Calculated properties

optB86b-vdW run on orthorhombic Zn2PN3 (Cmc21, #36) finished: cell volume per atom = 10.6 Å3/atom
DFT (r2SCAN) run on tetragonal Li3YMg4 (P4/mmm, #123) finished: crystallographic density Dx = 1.94 g/cm^3, energy relative to the most stable decomposition products = 12 meV atom⁻¹, cohesive energy of the solid = 2.02 eV/atom, DOS at EF = 0.49 per eV per atom
hybrid DFT (HSE06) run on wurtz-stannite Cu2HgSiSe4 finished: cell volume per atom = 22.8 Å3/atom
DFT (r2SCAN) run on orthorhombic LiCoMnO4 (Imma, #74) finished: net spin moment = 0.00 μ_B/atom
hybrid DFT (HSE06) run on tetragonal AgZn2InS4 (I-4, #82) finished: calculated min. direct gap = 2.10 eV, calculated fundamental gap including spin–orbit effects = 2.09 eV, crystallographic density Dx = 4.51 g/cm^3, energy relative to the most stable decomposition products = 13 meV atom⁻¹ [observed: Ag0.5In0.5ZnS2 (alloy): optical gap 1.95 eV (solid solution of ZnS and AgInS2)]
r2SCAN, of the electrons alone, at long wavelengths run on tetragonal SrAu2O4 (I41/a, #88) finished: optical refractive index = 2.417, birefringence = 0.349
r2SCAN+rVV10, from the optical spectrum run on tetragonal Cu3SiTe4 (I-42m, #121) finished: Drude plasma energy ħω_p = 3.19 eV
a fit to the RPA's screening (on r2SCAN's bands) run on MgZnTe2 (P-4m2) finished: range-separation parameter μ = 1.13 Å⁻¹
DFT (r2SCAN) run on hexagonal Ta2V3Ge (20-23) surface (P63/mmc, #194) finished: E_surf = 2.72 J/m²
DFT (r2SCAN) run on tetragonal LuHf4N5 (I4/m, #87) finished: cell volume per atom = 11.8 Å3/atom
hybrid DFT (HSE06) run on Cd2Nb2O7 (Fd-3m) (remark: without LO-TO splitting) finished: highest phonon wavenumber at q = 0 (without LO–TO splitting) = 906 cm⁻¹
DFT (r2SCAN) run on cubic ordered PdIn0.5Al0.5 (Fm-3m, #225) finished: cell volume per atom = 15.9 Å3/atom
DFT (r2SCAN) run on Cr4SnS8 (F-43m) finished: calculated energy band gap = 0.34 eV
AMSET without the carriers' screening of phonons (r2SCAN's bands fitted to HSE06's, without spin-orbit coupling) run on tetragonal MgBeSi2As4 (I-4, #82), temperature: 900, bands: hse06, carriers: holes, doping: 19 finished: hole mobility at 900 K (AMSET) = 38 cm² V⁻¹ s⁻¹, AMSET-calculated p-type mobility at 900 K along the axis with the second-highest mobility = 37 cm² V⁻¹ s⁻¹, polar optical phonon (POP) fraction of intrinsic hole scattering at 900 K = 80 %, inverse hole lifetime due to polar phonons in the impurity-free crystal at 900 K = 62.4 per ps, μp from AMSET at 900 K and 10¹⁹ holes/cm³ = 27 cm² V⁻¹ s⁻¹, AMSET electrical conductivity at 900 K for a hole concentration of 10¹⁹ cm⁻³ = 43 S/cm
DFT (r2SCAN) run on cubic Sc4RhIn (F-43m, #216) finished: crystallographic density Dx = 5.06 g/cm^3, energy relative to the most stable decomposition products = 21 meV atom⁻¹, cohesive energy of the solid = 4.59 eV/atom, DOS at EF = 0.53 per eV per atom
DFT (r2SCAN) run on melilite-type Ba2CdGe2O7 finished: lattice thermal conductivity along the most conductive direction at 300 K (BTE, r2SCAN) = 1.39 W m-1 K-1
G0W0 with spin-orbit coupling run on tetragonal AgCd2GaTe4 (I-42m, #121) finished: calculated energy band gap = 1.43 eV
r2SCAN+U run on monoclinic CoSn(PO4)2 (C2/m, #12) finished: maximum atomic magnetic moment μ_max = 2.58 μB, volume magnetization μ0M = 0.00 T, energy gain of the FM state over the most stable alternative spin configuration = -1 meV per magnetic atom
DFT (r2SCAN) run on rhombohedral CoTi3S6 (R-3, #148) finished: crystallographic density Dx = 3.82 g/cm^3, energy relative to the most stable decomposition products = -5 meV atom⁻¹, cohesive energy of the solid = 5.06 eV/atom, DOS at EF = 0.39 per eV per atom
DFT (r2SCAN) run on orthorhombic BaCu2S2 finished: cell volume per atom = 19.3 Å3/atom [observed: volume 19.51 Å³/atom (diffraction)]
phonons alone in r2SCAN, at 300 K run on monoclinic Sc6GeS3 (C2/m, #12), spin-orbit: if heavy finished: ρph(300 K) = 43.42 μΩ·cm, conduction-electron mean free path at 300 K calculated with r2SCAN plus any correction for spin-orbit interaction = 4.9 nm
DFT (r2SCAN) run on Ce11O20 (P-1) finished: crystallographic density Dx = 6.76 g/cm^3, energy relative to the most stable decomposition products = -2 meV atom⁻¹, cohesive energy of the solid = 6.99 eV/atom
HSE06+D3 run on Al2SiSe (I-42d) finished: calculated energy band gap = 1.70 eV
r2SCAN+rVV10 run on monoclinic Pd5Te (C2/m, #12) finished: G-modulus = 29 GPa, Young's modulus = 81 GPa